[WC] As3Cd2CsMg2 in Pmmm, #47: volume per atom = 26.6 Å^3/atom
[DFT-PBEsol] Mn5Si3 in P63/mcm, #193, biaxial ε∥ = +1%, (0001) plane: strain energy = 3.211 meV per atom, mean in-plane normal stress in the tension-positive convention = 5.201 GPa
[DFT-PBEsol] BaBiCdCl in P4/nmm, #129: mean density of states in a window of roughly ±0.2 eV centred on EF = 0.064 states/eV per atom, VRH shear modulus G = 12.99 GPa, Hill-averaged Young's modulus = 34.42 GPa, stiffness matrix element C11 = 65.06 GPa, stiffness matrix element C12 = 24.20 GPa, stiffness matrix element C13 = 22.57 GPa
[DFT-r2SCAN] HZO in I41/a, #88, biaxial ε∥ = -0.5%, (001) plane: strain energy = 1.225 meV per atom, mean in-plane normal stress in the tension-positive convention = -3.092 GPa
[vdW-DF3-opt1] Li2PdS2 in Cmc21, #36 (remark: doubtful: it includes the strain energy of another functional's geometry): formation energy per atom = -1.00 eV per atom
[PET-OMAD-S (machine-learned potential)] BeCu2GeSe4 in I-42m: incompressibility = 70 GPa
[DFT-PBEsol] ScTaFeGe2 in C2/m: lowest optical-branch frequency at the BZ center (negative for an imaginary mode) = 78.88 cm-1
[PET-MAD-S 1.6 (machine-learned potential)] Cl6PtRa in R-3m, #166, biaxial ε∥ = +1.5%, (0001) plane: volume per atom = 28.0 Å^3/atom
[DFT-r2SCAN] wurtzite beryllium oxide in P63mc, #186: harmonic average of the effective mass of holes over crystal directions = 0.994 m_e
[DFT-r2SCAN] CsPO2 in P3121: stiffness matrix element C13 = 6.36 GPa, stiffness matrix element C33 = 36.43 GPa, stiffness matrix element C44 = 7.32 GPa, polycrystalline Poisson's ratio ν (Hill average) = 0.251, aggregate compressional wave velocity VP = 2.796 km s⁻¹, polycrystalline transverse sound velocity = 1.611 km s⁻¹
[optB88-vdW] In2MgN4Sn in Pmm2, #25: mean density of states in a window of roughly ±0.2 eV centred on EF = 0.031 states/eV per atom
[vdW-DF2] CLaSi2W2 in P4/mmm, #123: formation energy per atom = -0.27 eV per atom
[mBEEF] Cl6InTl in C2, #5, biaxial ε∥ = -3.6%, (001) plane: calculated smallest valence-to-conduction band gap at the same k-point = 3.114 eV
[DFT-r2SCAN] BaLa5Se8 in I-4, #82, in the BaLa5S8 lattice: incompressibility = 101 GPa
[r²SCAN+D3(BJ)] C10H18Br2N4S2Sn in P-1, #2, P = 2 GPa: lowest optical-branch frequency at the BZ center (negative for an imaginary mode) = 48.93 cm-1
[HSE06@PBE] BaHf2O6Sr in P4/mmm, #123: calculated Eg = 5.43 eV
[DFT-HSE06] MgPb4SSe4 in I4/m, #87: calculated smallest valence-to-conduction band gap at the same k-point = 1.518 eV
[rVV10] nickel disulfide in P63mc, #186: mean density of states in a window of roughly ±0.2 eV centred on EF = 0.386 states/eV per atom
[WC] MgGeS2 in P4/mmm (remark: doubtful: it includes the strain energy of another functional's geometry): formation energy per atom = -0.88 eV per atom
[LAK] In3LaPd2RhY2 in Amm2, #38: volume per atom = 23.8 Å^3/atom
[WC] Al3MnRu2 in P4/mmm, #123: formation energy per atom = -0.50 eV per atom
[DFT (LDA)] PuRu2 in P63/mmc, #194: volume per atom = 16.3 Å^3/atom [expt.: PuRu2 (Fd-3m): volume = 17.38 Å³/atom (diffraction)]
[DFT-HSE06] Ag8In3Sn in R3m, #160, +2% strain applied along the [0001] axis: mean density of states in a window of roughly ±0.4 eV centred on EF = 0.309 states/eV per atom, strain energy = 1.785 meV per atom, longitudinal stress in uniaxial tension (+) or compression (−) = 1.527 GPa
[DFT-HSE06] gupeiite (triiron silicide): mean density of states in a window of roughly ±0.2 eV centred on EF = 0.654 states/eV per atom, spin polarisation near the Fermi level = -65.24 %, stiffness matrix element C11 = -124.2 GPa, stiffness matrix element C12 = 347.0 GPa, stiffness matrix element C44 = -206.3 GPa, largest on-site spin moment = 2.890 Bohr magnetons [expt.: C11 = 232 GPa (single crystal, 293 K, ultrasonic), C12 = 156 GPa (single crystal, 293 K, ultrasonic), C44 = 135.55 GPa (DO3), ordered moment = 2.15 μB (Cu2MnAl type, for Fe, Fe II site)]